Computed values

According to PBEsol, BaPbSn2O6 (I4mm, no. 107) has a volume of 13.9 Å³ per atom.

At the PBEsol level, ordered Mg0.6Zn0.4S (Immm, no. 71) shows a volume of 16.8 Å³ per atom.

According to RPBE, K4GeCS6 (P-62m) has a volume of 31.6 Å³ per atom.

According to LDA, Sr2TiMnO6 (P4/mmm) (remark: not the ground state) has a volume of 11.0 Å³ per atom.

At the PBEsol level, Ni3GeSi2 (P21/m, no. 11) (under biaxial strain of +1% in the (001) plane) shows a volume of 11.9 Å³ per atom.

At the PBEsol level, ordered Mg0.5Hg0.5Al2O4 (F-43m, no. 216) shows a volume of 10.2 Å³ per atom.

At the MACE-MPA-0 (machine-learned potential) level, NaSrGa6 (P4/mmm) shows a volume of 21.6 Å³ per atom.

At the PBEsol level, KNiF3 (P4/mmm) (at 1.5 GPa) shows a volume of 12.5 Å³ per atom.

According to optB88-vdW, ordered PbTe0.5S0.5 (R-3m, no. 166) has a volume of 30.8 Å³ per atom.

According to PET-OMAD-S (machine-learned potential), SnMgTe2 (R-3m) (at 3 GPa) has a volume of 26.8 Å³ per atom.

According to PBEsol, ordered ZnS0.5Se0.5 (P3m1, no. 156) has a volume of 20.8 Å³ per atom.

According to PBE+D3(BJ), WMoS2Te2 (P-6m2) (+0.5% uniaxial strain along [0001]) has a volume of 20.5 Å³ per atom.

According to SevenNet-l3i5 (machine-learned potential), NbRu2IrO8 (Cmm2, no. 35) (uniaxial [001] strain of +2%) has a volume of 11.2 Å³ per atom.

According to PBEsol, Ta4Mo2RuCo (R-3m, no. 166) (under biaxial strain of +2% in the (0001) plane) has a volume of 15.9 Å³ per atom.

At the PET-OMat-S+D3(BJ) (machine-learned potential) level, Ga3PAsSb (Imm2, no. 44) (under biaxial strain of -0.5% in the (001) plane) shows a volume of 23.7 Å³ per atom.

According to PBE+D3(BJ), AlB5P6 (Amm2) has a volume of 16.3 Å³ per atom.

According to rigid-ion Morse (force field), ordered Ge0.25Si0.75O2 (P2/m, no. 10) (under biaxial strain of +1% in the (001) plane) has a volume of 8.7 Å³ per atom.

According to SevenNet-0 (machine-learned potential), LaYAl2O6 (R32, no. 155) (under biaxial strain of -0.5% in the (0001) plane) has a volume of 10.7 Å³ per atom.

At the r2SCAN+rVV10 level, Sn4SSe3 (Cm) (remark: doubtful: the k-mesh, or the interpolation on it, may be too coarse) shows a volume of 26.4 Å³ per atom.

According to PET-OMAD-S (machine-learned potential), Ti5V2C2N5 (R3m, no. 160) (under biaxial strain of -3% in the (0001) plane) has a volume of 8.8 Å³ per atom.

At the PET-OMAD-S (machine-learned potential) level, Pt2NBr (P-4m2, no. 115) shows a volume of 16.2 Å³ per atom.

According to r²SCAN, Pt2Ge3 (Pnma) has a volume of 17.6 Å³ per atom.

According to PET-OMAD-S (machine-learned potential), PbTiO3 (Amm2) has a volume of 12.4 Å³ per atom. Experimentally, PbTiO3 (P4mm) has a volume of 12.67 Å³/atom (158 K, diffraction).

At the PBE level, ordered AlAs0.5Sb0.5 (P3m1, no. 156) shows a volume of 26.7 Å³ per atom.

At the r²SCAN level, alabandite (MnS) (remark: not the ground state) shows a volume of 17.9 Å³ per atom. Experimentally, it has a volume of 17.82 Å³/atom (diffraction).

At the PBEsol level, ordered Ga0.75Al0.25Sb (P3m1, no. 156) shows a volume of 28.7 Å³ per atom.

At the PBE+U level, Ag5MnF8 (P-1, no. 2) shows a volume of 16.5 Å³ per atom.

At the LDA level, PtFe (R-3m, no. 166) shows a volume of 13.2 Å³ per atom. In experiments on PtFe (P4/mmm), the volume is 13.80 Å³/atom (diffraction).

At the MACE-MPA-0 (machine-learned potential) level, PtNiAl2 (P21, no. 4) (under biaxial strain of -1.6% in the (010) plane) shows a volume of 13.4 Å³ per atom.

According to PET-OMat-S (machine-learned potential), LaGa2N3 (P-3m1, no. 164) has a volume of 12.4 Å³ per atom.

At the PET-OMAD-S (machine-learned potential) level, ordered Cd0.5Hg0.5InAlO4 (Pm, no. 6) (under biaxial strain of -0.8% in the (001) plane) shows a volume of 12.2 Å³ per atom.

At the rigid-ion Morse (force field) level, TiSiO4 (I41md, no. 109) shows a volume of 9.4 Å³ per atom.